Computed values

W4S5Se3 (P3m1, no. 156), (0001) in-plane biaxial strain of -3% by PBE+D3(BJ) -> strain normal to the (0001) plane 1.064 %
β-quartz SiO2, uniaxial strain ε = +4.5% along [1-100] by DFT-PBE -> energy relative to the unstrained cell 11.27 meV/atom, uniaxial stress, positive in tension 6.050 GPa
D022 Mn3Ga (I4/mmm, no. 139) by DFT-PBEsol -> energy of formation -0.08 eV per atom
Sr2NCl (R-3m, no. 166) by PET-MAD-S 1.6 (machine-learned potential) -> lowest optical phonon at the zone centre (negative if imaginary) 106.3 cm⁻¹
M'-LuTaO4 by LAK -> mean electron mass 2.23 electron masses
CaCdZnS3 (P3m1, no. 156), (0001) in-plane biaxial strain of +2% by GW (G0W0 from PBE) -> calculated smallest direct gap 2.417 eV
beta-Si3N4 (P6_3/m, no. 176), under biaxial strain of -2.4% in the (0001) plane, other dimensions fixed by DFT-PBEsol -> lowest optical phonon at the zone centre (negative if imaginary) 155.1 cm⁻¹, mean electronic relative permittivity 4.266 [experiment: unstrained Si3N4 (P63/m): electronic permittivity 4]
Ge4SSe3 (Pm), -0.8% biaxial strain in the (001) plane by rev-vdW-DF2 -> calculated smallest direct gap 0.861 eV